First-principles data

melilite Sr$_2$CoGe$_2$O$_7$; r2SCAN+U; maximum local moment m$_{max}$: 2.50 μB; magnetic polarization J: 0.00 T; energy of the lowest non-ferromagnetic order relative to the ferromagnetic state: -3 meV per magnetic atom [expt.: ordered moment 2.81 μB (for Co, 2.5 K, neutron powder diffraction), saturation moment per atom 0.285 μB (in a saturating field, in the basal plane, 1.4 K, pulsed-field magnetization)]